Computed values

According to r2SCAN, by a search for non-collinear orders, InFeCdS₄ (space group P3m1) has a net moment with spins free to turn of 0.00 μB per formula unit.

At the r2SCAN+rVV10 level, SrMnSb2 (space group Imm2) shows a largest atomic moment of 4.14 μB, a magnetisation of 0.00 T and a lead of parallel spins over the best other order of -323.4 meV per magnetic atom. Measurements on SrMnSb2 (orthorhombic Pnma) find an ordered moment of 3.8 μB (for Mn, neutron diffraction).